Calculated properties

Q: What does hybrid DFT (HSE06) give for tetragonal YBi2O4Br (P4/mmm)?
A: The theoretical band gap Eg is 2.23 eV.

Task: estimate the GW (G₀W₀@r2SCAN) result for rhombohedral BaHf(BO3)2 (R-3c).
Answer: theoretical band gap Eg 7.73 eV

Q: What does hybrid DFT (HSE06) give for Ruddlesden–Popper Sr3Ti2O7 (I4/mmm)?
A: The theoretical band gap Eg is 3.44 eV.
In the lab, it shows a band gap of 3.14 eV (powder, UV-visible diffuse reflectance).

Task: estimate the hybrid DFT (HSE06) result for rhombohedral TlInCl6 (R-3).
Answer: theoretical band gap Eg 2.50 eV

Task: estimate the DFT (r2SCAN) result for monoclinic Ca3(CN2)S2 (C2/m).
Answer: theoretical band gap Eg 3.81 eV

Q: What does r2SCAN+rVV10 give for rhombohedral PbSn(BO3)2 (R-3)?
A: The theoretical band gap Eg is 4.00 eV.

Task: estimate the DFT (r2SCAN) result for orthorhombic VNiB (Cmcm).
Answer: theoretical band gap Eg 0.00 eV

Task: estimate the DFT (r2SCAN) result for LaCoCu4 (Cmmm).
Answer: theoretical band gap Eg 0.00 eV

Task: estimate the HSE06+D3 result for TaS2I2 (P-1).
Answer: theoretical band gap Eg 2.13 eV

Q: What does hybrid DFT (HSE06) give for Ba2TeF2 (I4/mmm)?
A: The theoretical band gap Eg is 3.20 eV.

Task: estimate the DFT (r2SCAN) result for BaPtAs (P-6m2).
Answer: theoretical band gap Eg 0.00 eV

Q: What does BEEF-vdW give for CaPd3 (Pm-3m)?
A: The theoretical band gap Eg is 0.00 eV.

Q: What does DFT (r2SCAN) give for monoclinic In(OH)2F (Cc)?
A: The theoretical band gap Eg is 3.46 eV.

Task: estimate the hybrid DFT (HSE06) result for α-Zn2V2O7 (C2/c).
Answer: theoretical band gap Eg 4.03 eV

Task: estimate the DFT (r2SCAN) result for tetragonal Lu5Ni2Sn (I4/mcm).
Answer: theoretical band gap Eg 0.00 eV

Q: What does r2SCAN+U give for tetragonal Ba2CuMoO6 (I4/mmm)?
A: The theoretical band gap Eg is 1.30 eV.